formula  symmetry  system  functional  remark  ω_max(Γ) [cm⁻¹]  experiment
Yb6NbO12  No. 148  lattice fixed to that of Y6NbO12  DFT-PBEsol  without LO-TO splitting  699  -
RhPd2Sn  No. 123  -  HSEsol  without LO-TO splitting  227  -
Sc2AlF9  No. 164  -  r2SCAN+D3(BJ)-ATM  without LO-TO splitting  703  -
ZnGa2SiN4  No. 121  -  DFT-PBEsol  without LO-TO splitting  800  -
chalcopyrite CdSiAs2  No. 122  +1% biaxial strain parallel to (100)  HISS  without LO-TO splitting  406  -
CsAcF4  P4/mmm  +3% uniaxial strain along [001], other dimensions held  DFT-PBEsol  without LO-TO splitting  339  -
BaCaSbF  P4/nmm  -  SevenNet-l3i5+D3(BJ) (machine-learned potential)  doubtful: it relaxed to a cell whose proportions differ from the given one's by over 8%; without LO-TO splitting  229  -
MgHgTe2  No. 115  -1% biaxial strain parallel to (001)  PET-OMat-S+D3(BJ) (machine-learned potential)  without LO-TO splitting  258  -
In3Ga3N4As2  P3m1  -  PET-MAD-S 1.6+D3(BJ) (machine-learned potential)  without LO-TO splitting  659  -
YCuSe2  R-3m  -  DFT-r2SCAN  without LO-TO splitting  319  -
ZnCu2Cl4  I-42m  at 16 GPa  DFT-PBEsol  without LO-TO splitting  371  -
Sc4PdNi2Cu  No. 166  -  DFT-HSE06  without LO-TO splitting  259  -
RbK3Na4S4  No. 107  -  DFT-r2SCAN  without LO-TO splitting  244  -
LiZnSbO4  No. 82  -  DFT-PBEsol  without LO-TO splitting  707  -
MgAs2O6  P-31m  -  DFT-HSE06  without LO-TO splitting  770  -
Tl2SbBi  No. 122  -  DFT-r2SCAN  without LO-TO splitting  140  -
BaCa3O4  No. 123  -  DFT-HSE06  without LO-TO splitting  513  -
beta-WSi2  -  under uniaxial strain of +0.5% in the [1-100] direction  MACE-MPA-0 (machine-learned potential)  without LO-TO splitting  431  WSi2 (I4/mmm): highest zone-centre phonon = 450 cm⁻¹ (film, Raman scattering)
InGaAsP  No. 115  under uniaxial strain of +0.75% in the [001] direction  PET-OMat-S (machine-learned potential)  without LO-TO splitting  325  -
TaTi2SiC4  P3m1  at 4.5 GPa  PET-OMat-S (machine-learned potential)  without LO-TO splitting  761  -
BaCaS2  No. 166  +0.8% biaxial strain parallel to (0001)  DFT-r2SCAN  without LO-TO splitting  246  -
CuSc2O  No. 160  -3% biaxial strain parallel to (0001)  SevenNet-0 (machine-learned potential)  without LO-TO splitting  401  -
CaZn2GaSi  I-4m2  -  DFT-PBEsol  without LO-TO splitting  244  -
Mn2Mo  No. 139  -  PET-OMat-S (machine-learned potential)  without LO-TO splitting  266  -